Calculated properties

CuCoAl₂ in P4/mmm / r2SCAN meta-GGA / density of states within about 0.2 eV of the Fermi level 0.443 states/eV per atom / mean Fermi velocity 4.454 10⁵ m/s
SnGeSi₅C₅ in Cm, (001) plane strained biaxially by -2% / r2SCAN meta-GGA / density of states within about 0.4 eV of the Fermi level 0.131 states/eV per atom / energy relative to the unstrained cell 8.579 meV/atom / mean in-plane stress, positive in tension -4.220 GPa
Na3OCl in Pm-3m, -2% biaxial strain in the (111) plane / DFT (PBEsol) / lattice constant a 4.446 Å / density 2.278 g/cm³ / mean distance to the nearest neighbour 2.399 Å / shortest distance from O to its first shell of neighbours 2.223 Å / longest distance from O to its first shell of neighbours 2.223 Å / strain normal to the (111) plane 1.506 % [measured: unstrained Na3OCl (Pm-3m): a = 4.492 Å (295 K, powder X-ray diffraction)]
ZrSi₂N₄ in Pm, -3.6% uniaxial deformation along [010] / DFT (PBE) / energy relative to the unstrained cell 17.00 meV/atom / uniaxial stress, positive in tension -12.55 GPa
SiO2 in Ama2, +1% biaxial strain in the (100) plane / GLLB-SC / computed smallest direct gap 10.06 eV [measured: unstrained SiO2 (P42/mnm): optical gap 8.75 eV (single crystal, 290 K, optical absorption threshold)]
Cd₂SnO₄ in Pbam / r2SCAN meta-GGA / shear modulus (Hill average) 53.47 GPa / Young's modulus (Hill average) 144.2 GPa / Poisson's ratio (Hill average) 0.348 / longitudinal speed of sound in a polycrystal 5.508 km/s / transverse speed of sound in a polycrystal 2.658 km/s
RuNiGeSi in Pm / MS2 / computed band gap 0.00 eV
FeCoPt in P3m1 / PET-OMat-S (machine-learned potential) / elastic constant C11 282.4 GPa / elastic constant C12 115.6 GPa / elastic constant C13 132.2 GPa / elastic constant C33 318.3 GPa / elastic constant C44 4.78 GPa
ferberite (FeWO4) in P2/c / DFT (PBE) / lattice constant a 4.724 Å / lattice constant b 5.742 Å / lattice constant c 4.991 Å / density 7.450 g/cm³ / mean distance to the nearest neighbour 1.908 Å / β of the conventional cell 90.39 ° [measured: a = 4.742, b = 5.722, c = 4.971 Å (synchrotron powder XRD, on the paper's own axes), density 7.52 g/cm³ (wolframite, 298 K, X-ray diffraction)]
Nb₂Se₃ in P2₁/m, -1.2% uniaxial deformation along [100] / PET-OMAD-S (machine-learned potential) / volume 19.5 Å³ per atom [measured: unstrained Nb2Se3 (P21/m): volume 20.02 Å³/atom (diffraction)]
FeCoNi₂ in Pmm2 / EAM (force field) (remark: without LO-TO splitting) / highest zone-center phonon frequency 311 cm⁻¹
SnGeSe₄ in I-4, (001) plane strained biaxially by +0.75% / DFT (PBE) / lattice constant a 6.237 Å / lattice constant c 9.949 Å / density 4.352 g/cm³ / mean distance to the nearest neighbour 2.427 Å / shortest distance from Sn to its first shell of neighbours 2.588 Å / longest distance from Sn to its first shell of neighbours 2.588 Å
Mn₂ZrSnO₆ in R3 / r2SCAN meta-GGA (remark: doubtful: it includes the strain energy of another functional's geometry) / formation energy -2.46 eV per atom
wurtzite GaN, (11-20) plane strained biaxially by +0.8% / PBE0@PBE / computed smallest direct gap 3.699 eV [measured: unstrained GaN (P63mc): band gap 3.4 eV (bulk)]
CaI₂, freestanding sheet / PET-OMAD-S (machine-learned potential) / mean in-plane Young's modulus of the sheet 15.14 N/m
Ba₄Co₂P₃Cl₃ in C2/m / SevenNet-l3i5 (machine-learned potential) (remark: without LO-TO splitting) / highest zone-center phonon frequency 637 cm⁻¹
GaAl₄As₅ in Imm2, +1% uniaxial deformation along [001] / DFT (PBE) / energy relative to the unstrained cell 0.552 meV/atom / uniaxial stress, positive in tension 0.756 GPa
CdZnW₂O₈ in P2, +2.4% uniaxial deformation along [100] / DFT-LDA / computed band gap 2.85 eV
Ni3GeSi in Cmcm / DFT (PBEsol) / density of states within about 0.2 eV of the Fermi level 0.401 states/eV per atom
Sr₂CaPb₃O₉ in Cmmm / DFT-LDA (remark: doubtful) / density of states within about 0.4 eV of the Fermi level 0.059 states/eV per atom
GaAlN₂ in P3m1, +3.6% uniaxial deformation along [1-100] / SevenNet-0 (machine-learned potential) / energy relative to the unstrained cell 11.63 meV/atom / uniaxial stress, positive in tension 9.383 GPa
In₃Ga₂AlSb₆ in C222 / HSE06+D3(BJ)-ATM / computed band gap 0.66 eV
open-framework Si (Si24), +3% biaxial strain parallel to (100), zero out-of-plane strain / DFT (PBEsol) / mean distance to the nearest neighbour 2.384 Å / shortest distance from Si to its first shell of neighbours 2.382 Å / longest distance from Si to its first shell of neighbours 2.440 Å
cubic PbTiO₃, optimization started from an orthorhombic Pmmm cell / PBE0 / computed band gap 3.44 eV